Simulation summary

Formula	Symmetry	System	lab value	Functional	Remark	Magnetic moment [μB/atom]
O	P4₂/mnm, tetragonal	at 4 GPa	-	HSE06+D3(BJ)	-	1.00
LuMnRh₂	Pmmm, orthorhombic	-	-	MS0	-	0.00
Gd₃AlO	P4̄m2, tetragonal	at 3 GPa	-	PBEsol	-	0.00
GdH₃	P6₃/mmc, hexagonal	-	-	r²SCAN	-	1.75
Co₃Pd	P6̄m2, hexagonal	spins ferromagnetic	-	LDA	-	1.31
Ba₂IrCuO₆	I4/m, tetragonal	-	-	HSE03	doubtful	0.20
USbBi	P4/nmm, tetragonal	+3.6% biaxial strain in the (001) plane, other dimensions held	-	LDA	-	0.00
TlNiF₃	Pm3̄m, cubic	on the lattice of TlPdF3	unstrained TlNiF3 (6H, P63/mmc): saturation moment per atom 0.084 μB (77 K)	r²SCAN	-	0.40
SmTeF	P4/nmm, tetragonal	-	-	MGGAC	-	1.75
Mn₄P₃	C2/m, monoclinic	on the lattice of Mn4As3	-	PBEsol	-	1.27
DySnO	P4/nmm, tetragonal	-	-	PBEsol+U	not the ground state	1.67
MnAu₂Sn	Fm3̄m, cubic	-	-	PBEsol	-	1.04
NiMoF6	R-3	-	-	SOGGA	-	0.00
Fe4Pt6CoNi	P4/mmm	-	-	r²SCAN	-	1.49
LaIrCoO₆	P312, trigonal	at 4 GPa	-	BLYP	-	0.29
VWO5	Cm	-	-	HSE06	-	0.14
FePt₂Co₆	C2/m, monoclinic	-	-	r²SCAN	-	1.66
CrFe₅Al₂	I4/mmm, tetragonal	-	-	LDA	-	0.45
Fe₂Pd₇	Fmmm, orthorhombic	spins alternating (100) planes	-	r²SCAN	-	0.00
FeCo₃	Pm3̄m, cubic	-	-	r²SCAN	-	2.03
MnCr2GeS6	R3	R3 order with 100% unlike pairs	-	HSE06	-	1.10
CuFeBr₂I₂	P1, triclinic	+2% biaxial strain in the (010) plane, other dimensions held	-	SCAN0	-	0.00
gupeiite (Fe₃Si)	-	-3% uniaxial strain along [111]	unstrained Fe3Si (Fm-3m): saturation moment per atom 1.2 μB (saturation magnetization)	HSE06	-	2.01
Nb₂WVS₈	Pmm2, orthorhombic	-	-	r2SCAN+D3(BJ)-ATM	doubtful	0.20
BaScRhO₆	P3̄1c, trigonal	-	-	BEEF-vdW	-	0.22
K2NiF4-type Sr₂VO₄	-	-1.5% biaxial strain in the (100) plane	-	HSE06	-	0.14
Pd5Co2Sn	I4/mmm	-	-	MS-B86bl	-	0.62
CaReF₆	R3̄, rhombohedral	-2.4% uniaxial strain along [0001]	-	B1WC	-	0.38
Hf₃MoSe₆	R3̄, rhombohedral	-	-	HSE06	-	0.18
FeNi₉Zn₂	P4/mmm, tetragonal	-	-	r²SCAN	-	0.65
Fe₃Co₃Cu₄	P3m1, trigonal	on the lattice of Fe3Co3Pd4	-	PBEsol	-	1.30
MnPdPtO₆	P3̄1c, trigonal	spins ferromagnetic	-	HSE06	-	0.33